Calculated properties

B27 FeB; BEEF-vdW; spin moment of Fe 1.65 μB; vs experiment: ordered moment = 1.1 μB (for Fe, 4 K, magnetisation)
LaNi12B6 (Cmc21, #36); RPBE; volume 10.7 Å³/atom; vs experiment: volume = 10.37 Å³/atom (diffraction)
Li(H2SeO3)(HSeO3) (Pc); HSE06; theoretical least direct gap 6.05 eV; vs experiment: optical gap = 4.9 eV (single crystal, 298 K, approximate value, optical absorption edge)
H4B2O4 (P21/c, #14); LAK; energy of formation -1.44 eV/atom; vs experiment: H4B2O4 (phase not stated): formation enthalpy = -1410 kJ/mol (single crystal, 298.15 K, solution reaction calorimetry)
2H-SnS2 (P-3m1); HSE06; highest phonon at Γ with LO-TO splitting 366 cm⁻¹
CaB6 (Pm-3m); r2SCAN+D3; volume 10.0 Å³/atom; vs experiment: volume = 10.17 Å³/atom (diffraction)
chalcopyrite CdGeP2 (I-42d, #122); HSEsol; static permittivity 12.0; vs experiment: static permittivity = 12.02 (chalcopyrite)
ordoñezite (ZnSb2O6); HSE06; energy of formation -1.44 eV/atom
Ag2In2GeSe6 (Cc, #9), cell and ions relaxed in r2SCAN+rVV10; mTASK; theoretical least direct gap 1.62 eV; vs experiment: band gap = 1.55 eV (300 K, optical absorption edge)
Ca5(PO4)3F (P63/m); HSE06; isotropic shear modulus 42.0 GPa; isotropic Young's modulus 109 GPa; isotropic Poisson's ratio 0.293; elastic constant C11 139 GPa; elastic constant C12 40.5 GPa; elastic constant C13 65.8 GPa; vs experiment: shear modulus = 46.6 GPa (fluorapatite), Young's modulus = 120 GPa (fluorapatite, mineral, ultrasonic), Poisson's ratio = 0.27 (fluorapatite, isotropic polycrystalline average), C11 = 143.4 GPa (fluorapatite, single crystal, 298 K), C12 = 49.99 GPa (ultrasonic), C13 = 57.5 GPa (fluorapatite, sonic velocity)
Na2IrO3 (C2/m, #12); HSEsol; energy of formation -1.27 eV/atom
corundum-type Mg4Nb2O9; PBE; static permittivity 14.8; vs experiment: static permittivity = 11 (corundum structure, microwave range)
AlB2-type MgB2 (P6/mmm); vdW-DF2; longitudinal speed of sound 10.4 km/s; transverse speed of sound 6.41 km/s; Debye temperature 949 K; vs experiment: Debye temperature = 1050 K (calorimetric, specific heat)
Ni3(BO3)2 (Pnnm, #58); HSE06+D3 (remark: D3 may have made this false); electronic permittivity 3.62
spinel HgCr2Se4; r2SCAN+rVV10; energy of formation -0.70 eV/atom
Mg2Pb (Fm-3m); r2SCAN+D4; longitudinal speed of sound 4.04 km/s; transverse speed of sound 2.50 km/s; Debye temperature 275 K; vs experiment: Debye temperature = 275 K (from elastic constants, from measured elastic constants)
cubic perovskite KMnF3 (Pm-3m, #221); PBE; elastic constant C33 99.9 GPa; elastic constant C44 23.1 GPa; elastic constant C66 23.1 GPa; vs experiment: C44 = 27.27 GPa (perovskite, 293 K, sound velocity)
α-ThSi2-type LaSi2; r2SCANh; volume 21.9 Å³/atom
orthorhombic GeS2 (Fdd2, #43); LDA; theoretical band gap 2.16 eV; vs experiment: GeS2 (phase not stated): band gap = 3.4 eV
CsGdZnTe3 (Cmcm, #63); PBE+D3 (remark: in its own antiferromagnetic order); net moment 0.00 μB/atom
La2O2Te (I4/mmm, #139), at the r2SCAN geometry; HISS; theoretical least direct gap 3.36 eV
MnP-type PtGe (Pnma, #62); SCAN; lattice constant a 5.719 Å; lattice constant b 3.693 Å; lattice constant c 6.076 Å; vs experiment: a = 5.75, b = 3.72, c = 6.11 Å (powder, X-ray diffraction, on the paper's own axes)
vaesite (NiS2); AM05; volume 14.0 Å³/atom; vs experiment: volume = 15.32 Å³/atom (295 K, diffraction)
Sr2Bi2O5 (Pnma, #62); HSE06; lattice constant a 14.582 Å; lattice constant b 6.167 Å; lattice constant c 7.677 Å; vs experiment: a = 14.307 Å (powder XRD, on the paper's own axes)